DFT results

Formula; Space group; Case; experimental value; Theory; Result
ordered NiGe₀.₁₂₅Si₀.₈₇₅; P-1, triclinic; (1-11) surface, spin polarization neglected; -; DFT (r2SCAN); work function 4.67 eV
Sr16MnV7O32; C2/m; -; -; r2SCAN+U; "density 5.21 g/cm³; energy above competing phases 9 meV/atom"
Al16Sn7VO32; Cm; -; -; hybrid DFT (HSE06); theoretical band gap 3.19 eV
HoBiS3; R3c; -; -; r2SCAN+rVV10; energy of the cheapest swap of two unlike atoms 0.11 eV
In4GeS4; Pa-3; -; -; DFT (r2SCAN); net moment 0.00 μB/atom
Tl₂CdSiTe₄; I-42m, tetragonal; (110) surface; -; r2SCAN+rVV10; surface energy 0.30 J/m2
stannite Cu2ZnSiTe4; I-42m; -; -; the study of doping limits (r2SCAN+rVV10, against HSE06's band edges); "n-type doping limit below the conduction-band bottom 0.70 eV; p-type doping limit above the valence-band top -0.13 eV; higher doping limit 0.70 eV"
NbNi₄; I4/m, tetragonal; -; -; DFT (r2SCAN); bulk modulus 227 GPa
La2GdO3; P-3m1; -; -; hybrid DFT (HSE06); energy of formation -2.84 eV/atom
Sc₂OsAl; P4/mmm, tetragonal; -; -; r2SCAN+rVV10; "density 7.17 g/cm³; energy above competing phases -12 meV/atom; cohesive energy 5.74 eV/atom; states at Fermi level 0.33 per eV per atom"
Nd₅GeS₄; I4/m, tetragonal; -; -; r2SCAN+rVV10; energy of formation -2.13 eV/atom
ScInTe₃; P3m1, trigonal; -; -; r2SCAN+rVV10; "density 5.41 g/cm³; energy above competing phases 17 meV/atom; cohesive energy 3.79 eV/atom"
Lu₃TlC₂; P6₃/mmc, hexagonal; -; -; DFT (r2SCAN); volume 19.2 Å³/atom
CoCu₃Al₄; P4/mmm, tetragonal; -; -; DFT (r2SCAN); volume 12.5 Å³/atom
α-PbO2-type GeO₂; -; -; -; DFT (r2SCAN); "elongation of the equilibrium shape 1.02; flatness of the equilibrium shape 1.163; share of the equilibrium shape on its main form of face 31 %; mean surface energy of the equilibrium shape 1.41 J/m²; formation energy of a 5 nm particle -1.680 eV per atom; sphericity of the equilibrium shape 0.95"
ZrCoGe; Pnma, orthorhombic; -; -; DFT (r2SCAN); "spin polarisation of the current, negative for the minority spin 0.00 %; lowest plasma frequency of any direction 2.06 eV; highest plasma frequency of any direction 2.54 eV; resistivity times mean free path 21.7 10⁻¹⁶ Ω m²; resistivity times mean free path, along the best axis 18.9 10⁻¹⁶ Ω m²; resistivity times mean free path, along the worst axis 26.3 10⁻¹⁶ Ω m²"
LSO (Lu₂SiO₅); -; -; optical gap 6.6 eV (8 K); hybrid DFT (HSE06); theoretical band gap 6.32 eV
Bi₂CdTe₄; R-3m, rhombohedral; (0001) surface; -; r2SCAN+rVV10; ionization energy 5.46 eV
ordered Cd₀.₂₅Zn₀.₇₅Se; I-42m, tetragonal; -; -; HSE06 with spin-orbit coupling; "excess of the least direct gap over the band gap by HSE06 with spin-orbit coupling 0.00 eV; narrowing of HSE06's band gap by spin-orbit coupling 0.14 eV"
ordered In₀.₈₇₅Al₀.₁₂₅Sb; F-43m, cubic; silver on the indium site (Ag_In); -; the study of a defect (r2SCAN+rVV10, against HSE06's band edges); "defect's formation energy in mid-gap, under the growth that favours it 1.28 eV; defect's formation energy in mid-gap on its cheapest site, under the growth that favours it 1.28 eV"
AsSe₂; C2, monoclinic; (001) surface; -; r2SCAN+D4; surface energy 0.14 J/m2
NaSrTa₂O₆; Cmmm, orthorhombic; -; -; r2SCAN+rVV10; "shear modulus 107 GPa; Young's modulus 266 GPa"
Hg2ZnS3; Cc; (101) surface; -; r2SCAN+rVV10; surface energy 0.46 J/m2
Cu₂MgSnTe₄; I-42m, tetragonal; -; -; r2SCAN with spin-orbit coupling; "overall share of the valence edge's spins on one axis in r2SCAN 50 %; spin splitting at the conduction edge in r2SCAN 0.000 meV; linear coefficient of the conduction edge's spin splitting in r2SCAN 0.31 eV Å; share of Rashba's pattern in the conduction edge's spins in r2SCAN 0.00 %; share of the conduction edge's spins on one axis in r2SCAN 50 %; overall share of the conduction edge's spins on one axis in r2SCAN 50 %"